Task: estimate the DFT (PBEsol) result for L21 InAu2Ce.
Answer: lattice constant a 7.000 Å, volumetric mass density 12.56 g/cm3 and average nearest-neighbor distance 3.031 Å
Measurements on InAu2Ce (Fm-3m) find a = 7.09 Å (Heusler type, 298 K, cubic cell doubled relative to CsCl cell).

Q: What does DFT (r2SCAN) give for CdZnGeSe4 (I-4)?
A: The lattice constant a is 5.533 Å, the lattice parameter c is 11.75 Å, the volumetric mass density is 5.229 g/cm3, the average nearest-neighbor distance is 2.435 Å, the shortest center-to-vertex distance in the Se coordination polyhedron is 2.382 Å and the maximum distance from Se to its first-shell neighbors is 2.643 Å.

Q: What does DFT (r2SCAN) give for rhombohedral Au$_8$SeF$_6$ (R-3, No. 148)?
A: The lattice constant a is 8.028 Å and the average distance from the Se site to its 6 nearest neighbors is 2.604 Å.

Task: estimate the DFT (PBEsol) result for rhombohedral potassium lanthanum sulfide (KLaS$_2$) (R-3m, No. 166).
Answer: lattice constant a 4.243 Å, lattice parameter c 21.68 Å, volumetric mass density 3.568 g/cm3, average nearest-neighbor distance 2.966 Å and La–neighbour distance averaged over the 6 closest atoms 2.879 Å
Measurements on it find a = 4.265 Å (X-ray diffraction).

Q: What does r²SCAN+D3(BJ) give for trigonal sodium silicide (NaSi) (P3m1, No. 156)?
A: The lattice constant a is 3.826 Å, the lattice parameter c is 8.004 Å, the volumetric mass density is 1.671 g/cm3 and the average nearest-neighbor distance is 2.656 Å.

Q: What does hybrid DFT (HSE06) give for monoclinic HgZnSeS (Cc, No. 9) (uniaxially strained by +2.4% along [010])?
A: The lattice constant a is 8.237 Å, the b is 8.427 Å, the lattice parameter c is 6.967 Å, the volumetric mass density is 6.382 g/cm3, the average nearest-neighbor distance is 2.441 Å and the shortest center-to-vertex distance in the Hg coordination polyhedron is 2.575 Å.

Task: estimate the DFT (r2SCAN) result for Pb2SnS2Te (P-3m1) (at 2 GPa).
Answer: lattice constant a 4.269 Å, lattice parameter c 10.43 Å, volumetric mass density 7.314 g/cm3, average nearest-neighbor distance 2.975 Å, shortest center-to-vertex distance in the Sn coordination polyhedron 2.912 Å and maximum distance from Sn to its first-shell neighbors 2.912 Å

Task: estimate the DFT (r2SCAN) result for CsRbK2I4 (P2/m) (at 2 GPa).
Answer: lattice constant a 8.579 Å, b 4.931 Å, lattice parameter c 8.713 Å, volumetric mass density 3.832 g/cm3, average nearest-neighbor distance 3.453 Å and shortest center-to-vertex distance in the Cs coordination polyhedron 3.653 Å